Computed values

compound & symmetry & system & method & remark & result & experiment \\
\hline
Cs2CdSn3Se8 & P212121 & - & r²SCAN, corrected for spin-orbit coupling & - & heat of formation -0.80 eV atom⁻¹ & - \\
beta-CdTeO3 & - & - & B3LYP & - & calculated minimum direct band gap 4.31 eV & - \\
AuSe & #12 & - & revPBE & it relaxed far from the starting structure & calculated minimum direct band gap 1.51 eV & - \\
Ca4Al6WO16 & I-43m & - & MS2 & - & mean atomic volume 15.2 Å3/atom & volume = 14.85 Å³/atom (diffraction) \\
HfGeO4 & I41/a & - & MS2 & - & elastic tensor component C33 352 GPa; elastic tensor component C44 81.8 GPa; elastic tensor component C66 105 GPa & - \\
Bi2Ge3O9 & P63/m & - & vdW-DF-cx & - & unit cell dimension a 6.958 angstrom; cell parameter along the c axis 9.922 angstrom & a = 7.006, c = 9.786 Å (diffraction) \\
pyrite-type OsS2 & - & - & DFT-r2SCAN & - & mean atomic volume 14.9 Å3/atom & volume = 14.79 Å³/atom (diffraction) \\
CsCl-type TlBr & - & - & HSE06+D3 & - & Debye temperature 131 K & Debye temperature = 116 K (cubic, single crystal) \\
witherite (BaCO3) & Pnma & - & revPBE+D3 & - & unit cell dimension a 6.449 angstrom; cell length b 5.368 angstrom; cell parameter along the c axis 8.965 angstrom & a = 6.428, b = 5.313, c = 8.896 Å (diffraction, on the paper's own axes) \\
YNiC2 & #38 & - & vdW-DF-cx & - & mean atomic volume 11.9 Å3/atom & - \\
full-Heusler Ru2VSi & - & - & PBE0 & - & V spin magnetic moment m_s 1.04 μ_B & - \\
Tl4CdI6 & #128 & after r2SCAN+rVV10 structural relaxation & PBE0 & - & calculated minimum direct band gap 3.23 eV & band gap = 2.8 eV (direct) \\
CrF2 & P21/c & - & revTPSS & - & calculated minimum direct band gap 1.25 eV & - \\
Mn3O4 & #141 & - & B3LYP & - & calculated minimum direct band gap 3.21 eV & - \\
Ba2NiWO6 & #225 & - & vdW-DF3-opt2 & - & longitudinal wave velocity v_l 5.54 km s⁻¹; transverse sound velocity v_t 3.07 km s⁻¹; Debye temperature 431 K & - \\
3C-SiC & - & - & LAK & - & calculated minimum direct band gap 5.52 eV & smallest direct gap = 6.0 eV (cubic, 300 K) \\
aragonite-type PbCO3 & - & - & optB86b-vdW & - & heat of formation -1.50 eV atom⁻¹ & formation enthalpy = -166.7 kcal/mol \\
Zn2MoO4(TeO3) & P21 & - & vdW-DF-cx & - & unit cell dimension a 5.166 angstrom; cell length b 8.373 angstrom; cell parameter along the c axis 7.222 angstrom; crystallographic angle β 99.27 deg & - \\
LaNiO2 & P4/mmm & - & PBE+D3 & - & heat of formation -2.21 eV atom⁻¹ & - \\
rock-salt VN & #225 & - & rev-vdW-DF2 & - & unit cell dimension a 4.099 angstrom & a = 4.14 Å (cF8) \\
rutile-type CrO2 & - & - & DFT-r2SCAN & - & heat of formation -2.18 eV atom⁻¹ & formation enthalpy = -582 kJ/mol, or -2.01 eV/atom (298 K) \\
YbCl2 & #61 & - & BEEF-vdW, with its ensemble's spread & - & heat of formation -2.43 eV atom⁻¹ & formation enthalpy = -772 kJ/mol, or -2.67 eV/atom (orthorhombic) \\
Cs3As & P63cm & - & DFT-HSE06 & - & calculated band gap E_g 0.44 eV & - \\
Cs2SnP2Se6 & #14 & - & DFT-HSE06 & - & unit cell dimension a 10.053 angstrom; cell length b 13.355 angstrom; cell parameter along the c axis 11.638 angstrom; crystallographic angle β 94.68 deg & - \\